| compound | symmetry | system | theory | remark | result | experiment |
|---|---|---|---|---|---|---|
| InAlAsBi | P-4m2 | lattice parameters set to InAlAsSb values | M08-HX | - | calculated direct band gap 2.302 eV | - |
| manganese hafnium fluoride (MnHfF6) | Fm-3m | - | DD-r²SCANH | - | magnetization M 0.62 μB/atom | - |
| Ga3AlAs4 | Pmm2 | - | PET-MAD-S 1.6 (machine-learned potential) | - | V/N 22.8 Å³ per atom | - |
| α-zirconium monosilicide | - | - | HSE06 hybrid DFT | - | electronic density of states near the Fermi level (within about 0.4 eV) 0.232 states/eV per atom | - |
| Ba2La2O2Se2S | C2/m | - | r2SCAN meta-GGA | - | ε∞ (isotropic average) 4.873; n_avg (long-wavelength limit, mean over directions) 2.208 | - |
| ScCuSeTe | R-3m | - | evGW@r²SCAN | - | calculated band gap 1.86 eV | - |
| Hf5S2Se6Te2 | P3m1 | - | optB88-vdW | doubtful: it includes the strain energy of another functional's geometry | E_f -1.40 eV atom⁻¹ | - |
| W3SiGe5 | C2 | - | PET-MAD-S 1.6 (machine-learned potential) | - | V/N 14.6 Å³ per atom | - |
| La-Zr-Ni compound LaZrNi2 | Amm2 | - | HSE06 hybrid DFT | - | electronic density of states near the Fermi level (within about 0.2 eV) 0.640 states/eV per atom; average band velocity magnitude at EF 4.089 10⁵ m/s | - |
| In2AlGaSe6 | P1 | at 6 GPa | r2SCAN meta-GGA | - | calculated band gap 1.55 eV | - |
| ordered PbS0.4Te0.6 | C2/m | - | DFT-LDA | - | incompressibility 55 GPa | - |
| SrPbHf2S4O2 | Imm2 | - | DFT (PBEsol) | - | ρ 6.686 g/cc; mean nearest-neighbor separation 2.321 Å; unit-cell edge length a 7.223 Å; unit cell dimension b 7.859 Å; lattice parameter c 7.107 Å; mean O–neighbor distance (2 nearest neighbors) 2.010 Å | - |
| zirconium tantalum carbide (Zr2TaC2) | C2/c | - | DFT (PBEsol) | - | θD from the mean sound velocity 516.3 K | - |
| tin dioxide | Pnma | - | HSE06 hybrid DFT | - | V/N 11.6 Å³ per atom | SnO2 (P42/mnm): volume = 11.92 Å³/atom (diffraction) |
| K2SrSnTe4 | I-42m | +0.75% uniaxial strain along [100] | r2SCAN meta-GGA | without LO-TO splitting | ω_max(Γ) 179 1/cm | - |
| Ag-Al compound AgAl7 | Fmmm | - | r2SCAN meta-GGA | - | bulk resistivity at room temperature 5.6 μΩ cm | - |
| beta-silver cadmium iodide | I-42m | (100)-plane biaxial strain: -1.2% | HSE06 hybrid DFT | - | minimum optical phonon frequency ω_min at the Γ point (imaginary modes negative) 29.48 1/cm | - |
| W-Rh compound WRh | P4/nmm | lattice parameters set to WAg values | MS1 | - | electronic density of states near the Fermi level (within about 0.2 eV) 0.941 states/eV per atom | - |
| ReO3-type CaHfF6 | - | - | DFT (PBEsol) | - | V/N 19.0 Å³ per atom | - |
| zinc silicon nitride | I-42d | (110)-plane biaxial strain: +2% | r2SCAN meta-GGA | - | ε(0) 9.7 | - |
| TiIrRhIn | I-4m2 | +1% biaxial strain in the (001) plane, other dimensions held | SCAN | - | calculated band gap 0.00 eV | - |
| Al2In2P3Sb | Pmm2 | - | DFT (PBEsol) | doubtful | ε(0) 13.4 | - |
| Ti-Ir compound TiIr | Cmmm | (001)-plane biaxial strain: +1.5% | optB86b-vdW | - | electronic density of states near the Fermi level (within about 0.2 eV) 0.815 states/eV per atom; average band velocity magnitude at EF 3.468 10⁵ m/s; E_strained − E_unstrained 8.704 meV atom⁻¹; average in-plane stress (σxx + σyy)/2 (tensile > 0) 6.384 GPa | - |
| TiGeTe | P4/nmm | lattice parameters set to HfGeTe values | PBEsol+SOC | - | electronic density of states near the Fermi level (within about 0.2 eV) 0.436 states/eV per atom | - |